{"compound": "strontium plutonium oxide SrPuO4", "space_group": "No. 166", "method": "HSE06", "net magnetization [μB/atom]": 0.3}
{"compound": "calcium magnesium telluride Ca4MgTe5", "space_group": "No. 166", "method": "PET-MAD-S 1.6 (machine-learned potential)", "lowest zone-center optical phonon frequency (negative if imaginary) [1/cm]": 44.56}
{"compound": "InSbSe", "space_group": "No. 8", "system": "isolated sheet, 2-layer stack", "method": "HSE06+D3", "calculated smallest direct gap [eV]": 1.811}
{"compound": "rhodium iridium germanide Rh3IrGe4", "space_group": "No. 6", "system": "point defect Ge_{Ir}[0], 32-atom cell, chemical potentials of the pure elements", "method": "r2SCAN+SOC", "remark": "doubtful: it includes the strain energy of another functional's geometry", "formation enthalpy [eV]": 1.3}
{"compound": "Sc2Zn", "space_group": "Pnma", "system": "(100) surface, 12.3 Å film", "method": "HSE06", "remark": "doubtful: it includes the strain energy of another functional's geometry", "γ_surf [J/m²]": 1.6}
{"compound": "Cu2Sb-type MnAlGe", "space_group": "P4/nmm", "system": "As substituting for Ge, 1 in 8", "method": "optPBE-vdW", "remark": "doubtful: it includes the strain energy of another functional's geometry", "substitutional energy [eV]": 0.1}
{"compound": "RbSnCl3", "space_group": "R-3", "system": "neutral Sn-on-Cl antisite, 30-atom cell", "method": "r2SCAN", "mean outward NN displacement Δr around the defect [angstrom]": -0.477, "maximum change in position of a host atom [angstrom]": 1.637}
{"compound": "CaY5Se6", "space_group": "C2/m", "method": "PET-OMat-S (machine-learned potential)", "remark": "without LO-TO splitting", "highest optical phonon frequency at Γ [1/cm]": 214}
{"compound": "ThCr2Si2-type TbIr2Si2", "measured": "volume 16.22 Å³/atom (diffraction)", "method": "PBEsol", "average volume per atom [Å^3/atom]": 16}
{"compound": "Ir2Co intermetallic", "space_group": "No. 139", "system": "(101) surface, 10.3 Å thick film", "method": "r2SCAN", "γ_surf [J/m²]": 2.7}
{"compound": "Sr2Ag", "space_group": "C2/m", "method": "BEEF-vdW", "remark": "doubtful: it includes the strain energy of another functional's geometry", "formation energy [eV/atom]": -0.2}
{"compound": "Sn3Se4", "space_group": "C2/m", "system": "(001) surface, 18.6 Å film", "method": "PBEsol", "near-Fermi-level density of states (DOS, window half-width ≈ 0.2 eV) [states/eV per atom]": 0.421}
{"compound": "HfPt2Se3Te3", "space_group": "No. 8", "system": "isolated sheet, 2-layer stack", "method": "rVV10", "remark": "doubtful: the gap is so narrow that the bands may be crossed or inverted", "calculated smallest direct gap [eV]": 0.307}
{"compound": "Cu3SiTe4", "space_group": "No. 121", "system": "point defect V_{Si}[0], 32-atom simulation cell", "method": "PBEsol", "near-Fermi-level density of states (DOS, window half-width ≈ 0.4 eV) [states/eV per atom]": 0.528}
{"compound": "Mn3GeC", "space_group": "Pm-3m", "system": "Sn substituting for Ge, 1 in 7", "method": "PBEsol", "near-Fermi-level density of states (DOS, window half-width ≈ 0.4 eV) [states/eV per atom]": 0.755, "degree of spin polarisation around E_F [%]": -27.36, "total spin moment m_s of the cell [μ_B]": 19.73, "largest local spin magnetic moment μ_spin [μ_B]": 0.917}
{"compound": "Sr2Pt3Sn intermetallic", "space_group": "No. 166", "system": "point defect La_{Sr}, sublattice concentration 1/8", "method": "HSE06", "substitutional energy [eV]": -0.6}
{"compound": "Zr2Sn", "space_group": "P63/mmc", "system": "(11-20) surface, 10.0 Å film", "method": "r2SCAN", "work function [eV]": 4.1}
{"compound": "AlBSb2", "space_group": "No. 122", "method": "PET-OMat-S (machine-learned potential)", "E_mix (ref. AlSb and BSb, both P42/mnm) [meV/atom]": 156.6}
{"compound": "HfFeRhAl intermetallic", "space_group": "No. 216", "method": "SevenNet-l3i5 (machine-learned potential)", "lowest zone-center optical phonon frequency (negative if imaginary) [1/cm]": 127.9}
{"compound": "Hf8CN5", "space_group": "No. 1", "system": "point defect O_{N} (site 4 of 5), sublattice concentration 1/10", "method": "PBEsol", "substitutional energy [eV]": -1.4}
{"compound": "(11-20) BaMnP2S8 surface", "space_group": "No. 147", "system": "8.7 Å thick film", "method": "r2SCAN", "⟨d_NN⟩ [angstrom]": 2.142, "geometric slab thickness excluding atomic radii [angstrom]": 8.044, "min. internuclear distance [angstrom]": 1.932}
{"compound": "(11-20) Cd3S2Te surface", "space_group": "No. 156", "system": "4.3 Å thick film", "method": "PET-OMat-S (machine-learned potential)", "γ_surf [J/m²]": 0.2}
{"compound": "Pt2NiCu5", "space_group": "P-4m2", "method": "PBEsol", "compression modulus [GPa]": 206}
{"compound": "sodium cadmium indium sulfide NaCd2InS4", "space_group": "No. 8", "method": "GW (G0W0 from HSE06)", "calculated bandgap [eV]": 2.9}
{"compound": "palladium silver oxide PdAgO3", "space_group": "No. 65", "method": "r2SCAN+rVV10", "near-Fermi-level density of states (DOS, window half-width ≈ 0.4 eV) [states/eV per atom]": 0.382}
{"compound": "Sr2In3Bi2 intermetallic", "space_group": "No. 12", "system": "(100) surface, 11.2 Å thick film", "method": "HSE12+SOC", "work function [eV]": 3.6}
{"compound": "zirconium sulfide Zr3S", "space_group": "No. 1", "system": "point defect V_{Zr}[0] (13-fold site), 32-atom simulation cell", "method": "r2SCAN+D3(BJ)-ATM", "near-Fermi-level density of states (DOS, window half-width ≈ 0.4 eV) [states/eV per atom]": 0.764}
{"compound": "vanadium tungsten molybdenum germanide VWMoGe6", "space_group": "No. 42", "method": "MS0", "remark": "doubtful: it includes the strain energy of another functional's geometry", "formation energy [eV/atom]": -0.2}
{"compound": "manganese vanadium zirconium oxide MnV2ZrO6", "space_group": "No. 146", "method": "r2SCAN", "largest local spin magnetic moment μ_spin [μ_B]": 4.258}
{"compound": "CrSeBr", "space_group": "No. 59", "system": "isolated sheet, 2-layer stack", "method": "LDA", "energy of cleavage [J/m²]": 0.2}
{"compound": "(100) CuIn2AsTe2 surface", "space_group": "No. 119", "system": "8.7 Å thick film", "method": "GAM", "conduction band minimum below the vacuum level [eV]": 4.0}
{"compound": "Ti2Ru3RhAl2 intermetallic", "space_group": "No. 25", "system": "point defect Ti_{Ru}[0] (next to 2 Al and 6 Ti), 32-atom simulation cell", "method": "r2SCAN", "mean outward NN displacement Δr around the defect [angstrom]": 0.084, "maximum change in position of a host atom [angstrom]": 0.156}